Computed values

orthorhombic As4 Ta1 W1 (space group Cmmm) by PBEsol => volume 16 Å3/atom
orthorhombic F8 Li5 V1 (space group Cmmm) by r2SCAN => magnetic moment 0.1 Bohr magnetons per atom
orthorhombic ordered Sn$_{0.5}$Si$_{0.5}$O$_{2}$ (space group Cmmm), (001) in-plane biaxial strain of +1% by GW (G0W0 from PBEsol) => calculated smallest direct gap 3.976 eV
zinc-blende AlAs by r2SCAN => calculated VBM–CBM gap 1.8 eV; vs measured: band gap 2.16 eV
trigonal Co1 Cu1 Pt1 (space group P3m1), (0001) in-plane biaxial strain of +4.5% by PBEsol => magnetic moment 0.7 Bohr magnetons per atom
Ba3FeNiO6 (space group R-3c) by PBE+U => largest local magnetic moment (spin contribution) 4.230 μ_B
MgCdCo4O8 (space group F-43m), -0.75% biaxial strain in the (110) plane by PBE => total energy per atom referenced to zero strain 1.149 meV/atom, half-trace of the in-plane stress tensor (compression negative) -2.176 GPa
trigonal ordered GaTe$_{0.5}$Se$_{0.5}$ (space group P3m1), P3m1 chemical order, 10% hetero-pairs by PET-OMAD-S+D3(BJ) (machine-learned potential) => energy measured from that of the P3m1 ordering with an unlike-pair fraction of 40% 0.187 meV/atom
orthorhombic Al2 N3 Y1 (space group Immm), at the lattice parameters of YSc$_{2}$N$_{3}$ by r2SCAN => calculated smallest direct gap 1.503 eV
tetragonal I3 Rb1 (space group I4/mmm) by PBEsol (remark: doubtful) => electronic density of states near the Fermi level (within about 0.2 eV) 0.745 states/eV per atom
rhombohedral Cr1 N4 Ta3 (space group R$\bar{3}$m) by MACE-MPA-0 (machine-learned potential) (remark: without LO-TO splitting) => highest-frequency Γ mode without LO–TO splitting 540 cm⁻¹
Au2C3I (space group R-3m) by SevenNet-l3i5 (machine-learned potential) => bulk modulus B 119 GPa
KTaO3 (space group Pm-3m) by PBEsol => calculated smallest direct gap 2.692 eV; vs measured: smallest direct gap 4.35 eV (single crystal, spectroscopic ellipsometry)
monoclinic ordered MoS$_{1.25}$Se$_{0.75}$ (space group Pm), Pm chemical order, 55% hetero-pairs by PBE+D3(BJ) => ρ$_{calc}$ 5.946 g/cc, nearest-neighbor distance averaged over all atoms 2.429 Å, a 5.524 Å, cell parameter along the b axis 3.195 Å, unit-cell parameter c 12.36 Å, angle between the a and c axes of the conventional cell 90.47 degrees
cubic Li2 Nb1 O6 Ta1 (space group Fm$\bar{3}$m) by PBEsol (remark: doubtful) => CBM effective mass 0.39 m_0
tetragonal Pb1 Pd2 Y2 (space group P4/mbm), -0.5% [001] uniaxial strain by r2SCAN => volume 22 Å3/atom; vs measured: unstrained Pb1 Pd2 Y2 (P4/mbm): volume 21.95 Å³/atom (diffraction)